Computed values

Ga2PAs [Pmm2] by r²SCAN+D3(BJ) => computed energy gap 1.47 eV [expt.: GaP0.5As0.5 (alloy, F-43m): band gap 2.05 eV]
PdCs2F6 [Fm-3m] by HSE06@PBE => computed energy gap 4.50 eV
InY2AlN4 [P3m1], P3m1 order with 40% unlike pairs by GGA-PBEsol => computed energy gap 1.14 eV
Sn3CdO4 [P4mm] by PBE+D3 => computed energy gap 0.40 eV
cubic K2TeCl6 [Fm-3m], at 4 GPa by r²SCAN => computed energy gap 2.37 eV
ScSbSe2Te [R3m] by HSE03 => computed energy gap 1.27 eV
rock-salt PbTe [Fm-3m], -1.2% uniaxial strain along [001] by PBE0 => computed energy gap 1.67 eV [expt.: unstrained PbTe (rock salt, Fm-3m): band gap 0.19 eV (4 K, earlier experiment)]
CdMg2ZnS3Se [Cm], -1.2% biaxial strain in the (001) plane by PBE0@PBE => computed energy gap 3.77 eV
TlAu3O2 [P-3m1] by HSE06@PBE => computed energy gap 1.32 eV
GaY2N3 [I4/mmm] by PBEsol0 => computed energy gap 2.36 eV
VTaN2 [P3m1], under uniaxial strain of -3% in the [0001] direction by GGA-PBEsol => computed energy gap 0.00 eV
Cd2SeTe [P3m1], +1.5% (0001) biaxial strain by HSE => computed energy gap 0.88 eV
elpasolite YLiCs2Cl6, -1% (110) biaxial strain by HSE06@PBE => computed energy gap 6.52 eV [expt.: unstrained YLiCs2Cl6 (Fm-3m): band gap 7.5 eV (estimate from optical spectroscopy)]
Hg2ScSe3F [P-6m2] by SCAN => computed energy gap 0.00 eV
CsHgAs3O6 [R3], +1% biaxial strain in the (0001) plane by HSE06@PBE => computed energy gap 2.64 eV
ZnMgSi2N4 [P2_1], under uniaxial strain of -1.5% in the [001] direction by HSE06@PBE => computed energy gap 5.02 eV
CuO [P4_2/mmc], +1% (001) biaxial strain by GGA-PBE => computed energy gap 0.00 eV
α-SnO by revPBE+D3(BJ) => computed energy gap 0.00 eV [expt.: band gap 0.7 eV (indirect, approximate)]
WMo3S8 [Pmm2] by PBE+D3(BJ) => computed energy gap 0.77 eV
Zn3Se2Te [Imm2] by HSE06@PBE => computed energy gap 1.81 eV
Cu2Se [Pn-3m] by LDA => computed energy gap 1.69 eV [expt.: Cu2Se (phase not stated): band gap 1.4 eV (300 K, indirect)]
PtSnS2Se2 [P2/m] by B3LYP => computed energy gap 1.28 eV
Zn2SeTe [Cm] by GGA-PBE => computed energy gap 0.86 eV [expt.: ZnSe0.5Te0.5 (alloy, F-43m): band gap 2.12 eV]
beta-AlCuO2 by GGA-PBEsol => computed energy gap 0.59 eV
Pb3Sr2BaO9 [P-3m1], constrained to the BaSr2Ti3O9 lattice by HSE => computed energy gap 1.34 eV
Ga3Al3N4As2 [P3m1] by r²SCAN => computed energy gap 0.00 eV
ZrHf3N2 [Amm2] by PBE+rVV10L => computed energy gap 0.00 eV
GdN [Fm-3m] by HSE => computed energy gap 0.00 eV [expt.: GdN (Fm-3m): band gap 0.95 eV (film, 95 nm, optical absorption)]
SnCu3 [P-3m1], P = 2 GPa by GGA-PBE => computed energy gap 0.00 eV [expt.: SnCu3 (Cmcm) at ambient pressure: band gap 0 eV (metallic, no gap)]
Co2MoSi6 [P-3m1], P = 5 GPa by r²SCAN => computed energy gap 0.00 eV
NiAs-type CrTe [P63/mmc] by HSE (remark: not the ground state) => computed energy gap 0.00 eV [expt.: band gap 0 eV (B8_1 (NiAs type), metallic, no gap)]
MgGe2PbO5 [P3m1], P = 2 GPa by rVV10 (remark: doubtful: the gap is so narrow that the bands may be crossed or inverted) => computed energy gap 0.06 eV